Formula & Symmetry & Case & Functional & Remark & Result & experimental value \\
\hline
C (carbon) & R-3m, No. 166 & two-dimensional (2D) nanosheet, thickness 1 layer & LDA & - & WF 4.62 eV & C (graphene monolayer, P63/mmc): work function 4.4 eV (monolayer, UPS) \\
Bi4Se3Te3 & P2/m & sheet, 2 layers & PBE+D4 & - & valence band maximum below the vacuum level 5.24 eV & - \\
CaF₂ (calcium fluoride) & - & (111)-cut slab, about 9 Å thick, with chlorine in place of the outermost fluorine & HSE06 & - & computed minimum direct energy gap 6.911 eV & - \\
Mg₂Hg₂ZnTe₅ & Cm, No. 8 & (010) surface plane, film thickness 9.0 Å & WC & - & computed minimum direct energy gap 1.457 eV & - \\
GdScSi₂ & Amm2, No. 38 & V_Si (q = 0) (site 1 of 2), simulation box of 28 atoms & PBE & - & density of electronic states g(E) within roughly 0.4 eV on either side of the Fermi level 0.709 states/eV per atom; spin polarization P close to the Fermi level -11.63 %; total spin magnetic moment of the cell 51.74 μ_B; largest local magnetic moment (spin contribution) 7.042 μ_B & - \\
PbSiC₂ & R3m, No. 160 & (11-20) surface plane, film thickness 8.5 Å & PBEsol & - & WF 4.46 eV & - \\
SnGeSiN₄ & Cc, No. 9 & In_Sn, substituted fraction x = 1/4 & PBE & - & total spin magnetic moment of the cell 0.996 μ_B; largest local magnetic moment (spin contribution) 0.069 μ_B & - \\
rock-salt PbTe & Fm-3m & I substituting for Te, 1 in 16 & r2SCAN & - & computed largest gap near EF 0.940 eV; computed HOMO-LUMO gap 0.000 eV & undoped PbTe (Fm-3m): band gap 0.32 eV (298 K) \\
TiSi₃O₈ & Immm, No. 71 & - & r2SCAN & - & Si–neighbour distance averaged over the 6 closest atoms 1.800 Å & - \\
rock-salt TiN & Fm-3m & - & PW91 & doubtful: it includes the strain energy of another functional's geometry & E_f -2.01 eV/atom & formation enthalpy -338 kJ/mol (cubic, 298 K) \\
WMo & Imma, No. 74 & (001) surface plane, film thickness 4.5 Å & EAM (force field) & - & specific surface energy 2.38 J/m^2 & - \\
PdSeS & P21/c & - & rev-vdW-DF2 & - & a-axis lattice constant 5.754 Å; b-axis length 7.414 Å; lattice constant c 5.679 Å & - \\